DFT results

| compound | symmetry | theory | cell volume per atom [Å3/atom] | observed |
|---|---|---|---|---|
| lithium | Im-3m | DFT-r2SCAN | 21.0 | volume = 21.05 Å³/atom (20 K, diffraction) |
| ordered Ge<sub>0.75</sub>Si<sub>0.25</sub>S<sub>2</sub> | C2 | optB86b-vdW | 24.2 | - |
| Rb2NiAs2 | Cmcm | r2SCAN+rVV10 | 28.2 | - |
| ScAl<sub>3</sub>O<sub>6</sub> | Cm | DFT-r2SCAN | 10.3 | - |
| NiPtSe2Br2 | P-3m1 | r2SCAN+rVV10 | 23.0 | - |
| Cs3SnPTe2 | P21/c | r2SCAN+rVV10 | 42.3 | - |
| Na3LaTa4O12 | Im-3 | DFT-PBEsol | 12.1 | - |
| LiAl<sub>3</sub>O<sub>4</sub>(OH)<sub>2</sub> | R3m | DFT-r2SCAN | 7.8 | - |
| TlIn<sub>2</sub>S<sub>4</sub> | I-4 | DFT-r2SCAN | 28.6 | - |
| BiSbAsTe<sub>3</sub>SI | Pm | rev-vdW-DF2 | 31.6 | - |
| BaAcH4 | P4/mmm | DFT-r2SCAN | 18.8 | - |
| MgNb<sub>2</sub>O<sub>4</sub> | P-3m1 | r2SCAN+rVV10 | 10.9 | - |
| Mn<sub>3</sub>FeO<sub>4</sub> | C2/m | r2SCAN+U | 10.8 | - |
| Fe5O6 | P21/c | r2SCAN+U | 10.2 | - |
| AlGeO<sub>2</sub>N | Cc | DFT-r2SCAN | 9.3 | - |
| YGeTe3 | R-3 | DFT-r2SCAN | 35.3 | - |
| Zn4In2As3I5 | Amm2 | r2SCAN+rVV10 | 31.0 | - |
| CdInAlS4 | Imma | r2SCAN+rVV10 | 21.2 | - |
| ordered HgTe<sub>0.5</sub>S<sub>0.5</sub> | I-42d | r2SCAN+rVV10 | 29.9 | - |
| Si<sub>3</sub>C<sub>4</sub> | Pbam | r2SCAN+rVV10 | 10.0 | - |
| TiNiP | Pnma | DFT-r2SCAN | 12.3 | - |
| MoNF | P6<sub>3</sub>mc | r2SCAN+D4 | 12.2 | - |
| AgGaAl<sub>4</sub> | Cmcm | optB86b-vdW | 16.7 | - |
| ordered Ge<sub>0.875</sub>Si<sub>0.125</sub> | P-43m | DFT-r2SCAN | 22.4 | - |